Simulation summary

Ru₃Co₂Al₅ (P2/m, monoclinic), +1.5% uniaxial strain along [100]; SevenNet-0 (machine-learned potential); volume per atom 13 Å^3/atom
perovskite barium tin oxide, -1% uniaxial strain along [111]; vdW-DF2; strain energy 0.937 meV per atom; σ_uniaxial (tensile > 0) -1.958 GPa
cubic LaAlO3 (Pm-3m), -1% uniaxial strain along [110]; HSE06@PBE; calculated VBM–CBM gap 5.0 eV [measured: unstrained LaAlO3 (perovskite): band gap = 5.6 eV (d-state bandgap)]
Sr₂AlTaO₆ (strontium aluminum tantalate) (C2/m, monoclinic), +1.5% uniaxial strain along [010]; DFT-PBE; volume per atom 12 Å^3/atom
ordered Al₀.₇₅Ga₀.₂₅P (P4̄3m, cubic), +1.6% biaxial strain in the (111) plane; PET-OMat-S (machine-learned potential); strain energy 5.969 meV per atom; mean biaxial stress (tension positive) 2.788 GPa
Pt2Ni2SiGe3 (Pm); DFT-PBE; a-axis lattice constant 5.533 Å; b 3.610 Å; unit-cell parameter c 6.029 Å; crystallographic density D_x 10.39 g/cm³; mean nearest-neighbor separation 2.420 Å; conventional-cell β 90.45 °
trigonal tellurium (P3₂21, trigonal); revPBE+D3(BJ); shear modulus (VRH average) 29.92 GPa; E_VRH 73.46 GPa; single-crystal elastic constant C11 70.77 GPa; single-crystal elastic constant C12 13.69 GPa; single-crystal elastic constant C13 40.14 GPa; single-crystal elastic constant C33 99.83 GPa [measured: shear modulus = 16.7 GPa (A8), Young's modulus = 39 GPa, C11 = 32.7 GPa (trigonal, single crystal, constant electric field), C12 = 9 GPa (single crystal, 293 K, ultrasonic), C13 = 25.7 GPa (single crystal), C33 = 72.2 GPa (trigonal, single crystal)]
HfVO₄ (Pc, monoclinic), -1% biaxial strain in the (001) plane; DFT-PBEsol; electronic DOS in a window of about ±0.4 eV centered on the Fermi energy 0.350 states/eV per atom; spin polarization near the Fermi level 97.03 %; maximum local spin moment 0.751 μ_B; strain energy 2.593 meV per atom; mean biaxial stress (tension positive) -3.754 GPa
TaReSi (Ima2, orthorhombic), +1.5% biaxial strain in the (100) plane, other dimensions held; DFT-r2SCAN (remark: doubtful: a label or description may not fit the structure that was computed); maximum distance from Re to its first-shell neighbors 3.057 Å
Sn3GeSSe7, sheet, -1% biaxial strain in its plane; PBE+D3(BJ) (remark: doubtful); electron affinity χ 5.5 eV
ZnSe (zinc(II) selenide) (P6₃/mmc, hexagonal); PBE+D3(BJ); E − E_ZB 249.2 meV per atom
Sn₂Pb₃Si₃ (P3m1, trigonal); DFT-PBE; volume per atom 32 Å^3/atom
Pt₂Cu₃ (I4/mmm, tetragonal); EAM (force field); bulk modulus 152 GPa
RbLuSe₂ (R3̄m, rhombohedral); revPBE+D3; frequency of the lowest Γ-point optical mode (negative values denote imaginary frequencies) 64.67 cm^-1
H₄NF Ih, -1% biaxial strain in the (0001) plane; DFT (LDA); volume per atom 10 Å^3/atom [measured: unstrained H4NF (P63mc): volume = 10.17 Å³/atom (diffraction)]
HfGeO₄ (hafnium germanate) (P4̄2₁m, tetragonal); DFT-PBEsol (remark: without LO-TO splitting); highest-frequency Γ mode without LO–TO splitting 816 cm^-1
CrFe₃Si₄ (R3, rhombohedral); PET-OMat-S (machine-learned potential); shear modulus (VRH average) 125.5 GPa; E_VRH 309.6 GPa; single-crystal elastic constant C11 373.3 GPa; single-crystal elastic constant C12 110.4 GPa; single-crystal elastic constant C13 101.4 GPa; single-crystal elastic constant C33 367.6 GPa
RuAsP (Pmn21), -1.5% uniaxial strain along [001]; DFT-r2SCAN; calculated smallest direct gap 1.012 eV
1T-RhTe2 (P-3m1); rVV10; DOS at E_F 0.624 states/eV per atom; average v_F 5.611 10⁵ m/s
ferroelectric orthorhombic zirconium dioxide, +1% biaxial strain in the (100) plane; PET-OMat-S (machine-learned potential); volume per atom 12 Å^3/atom [measured: unstrained ZrO2 (Pca21): volume = 11.28 Å³/atom (diffraction)]
CoPt₃Ge₂Si₂ (P4mm, tetragonal); WC; electronic DOS in a window of about ±0.2 eV centered on the Fermi energy 0.217 states/eV per atom
PdSe (palladium(II) selenide) (F4̄3m, cubic); DFT-PBE; crystallographic density D_x 6.642 g/cm³; mean nearest-neighbor separation 2.469 Å; a-axis lattice constant 5.702 Å; minimum pair distance r_min around Pd sites 2.469 Å [measured: PdSe (P42/m): density = 7.8 g/cm³]
GaAlP2 (R3m); PET-OMAD-S (machine-learned potential); bulk modulus 74 GPa
Eu₂Au₂Al (P4/mbm, tetragonal); PBE+U; a-axis lattice constant 7.721 Å; unit-cell parameter c 4.394 Å